First-principles data

Experimentally, Pb2Pd (I4/mcm) has a volume of 22.95 Å³/atom (diffraction). According to r2SCAN+D4, Pb$_{2}$Pd (space group I4/mcm) has a volume of 23.3 Å³/atom.
At the r2SCAN level, Ni$_{12}$Yb$_{2}$P$_{7}$ (space group P$\bar{6}$) shows a net magnetic moment of 0.00 μB/atom.
When EuCd2P2 (P-3m1) is measured, the saturation moment per atom is 1.38 μB (trigonal CaAl2Si2-type, 1.8 K, magnetometry). At the PBE+D3 level, EuCd2P2 (space group P-3m1, no. 164) shows a net magnetic moment of 1.40 μB/atom.
At the AM05 level, LiCrGe2O6 (space group P21/c) shows a theoretical least direct gap of 1.77 eV.
According to r2SCAN+rVV10 with independent particles and HSE06's gap, where absorption reaches 1 per μm, Pd(IO3)2 (space group Pbca) (on the r2SCAN+rVV10 structure) (remark: by direct transitions alone, 0.21 eV above the indirect gap) has a theoretical optical gap of 3.06 eV.
At the LAK level, alpha-Sm (space group R-3m) (remark: in its own antiferromagnetic order; 4f moments left out) shows a net magnetic moment of 0.00 μB/atom.
At the r2SCAN+rVV10 level, FeB-type YPt (space group Pnma) shows a volume of 21.8 Å³/atom.
According to B3LYP, L21 AlZrPd$_{2}$ has a formation energy of -0.93 eV/atom.
At the PBE0 level, infinite-layer NiLaO$_{2}$ shows a formation energy of -2.49 eV/atom.
At the r2SCAN+D3 level, InNbO$_{4}$ (indium niobate) (space group P2/c) shows an elastic constant C33 of 297 GPa, an elastic constant C44 of 70.0 GPa and an elastic constant C66 of 63.2 GPa.
According to HSE06, MnI2 (space group P-3m1) has a volume of 38.3 Å³/atom.
Experiment gives YTaO4 (P2/c) a formation enthalpy of -2067 kJ/mol (M' monoclinic, powder, 298 K, oxide melt solution calorimetry with literature oxide enthalpies). According to PBE0, M'-type yttrium tantalate has a formation energy of -3.42 eV/atom.